Computed values

Task: estimate the LDA result for YPd₅Al₂ [I4/mmm] (at p = 20 GPa).
Answer: DOS within ~0.2 eV of E_F 0.235 states/eV per atom

Task: estimate the PBEsol result for Cs2PoI6 [Fm-3m] (+4.5% biaxial strain in the (110) plane).
Answer: mean atomic volume 47.8 Å³ per atom
Measurements on unstrained Cs2PoI6 (Fm-3m) find a volume of 45.52 Å³/atom (diffraction).

Task: estimate the mBEEF result for MnPd5 [Cmmm] (remark: doubtful: it includes the strain energy of another functional's geometry).
Answer: formation enthalpy -0.29 eV per atom

Task: estimate the r2SCAN result for LaTaN2O [Fmmm].
Answer: conduction-band effective mass 0.38 m₀